Computed values

According to r2SCAN+rVV10, orthorhombic PdRb₂C₂ [Pnnm] has a mean atomic volume of 25.9 Å3/atom. When PdRb2C2 (P-3m1) is measured, the volume is 26.30 Å³/atom (diffraction). At the DFT-PBEsol level, tetragonal Pb₂CdCa [P4/mmm] shows a mean atomic volume of 27.6 Å3/atom. According to DFT-r2SCAN, rhombohedral Ba₂MgB₂O₆ [R3̄m] has a mean atomic volume of 12.4 Å3/atom. Measurements on it find a volume of 12.38 Å³/atom (diffraction). At the DFT-r2SCAN level, orthorhombic Li₂SbAs [P2₁2₁2₁] (spin polarisation off) shows a mean atomic volume of 20.7 Å3/atom.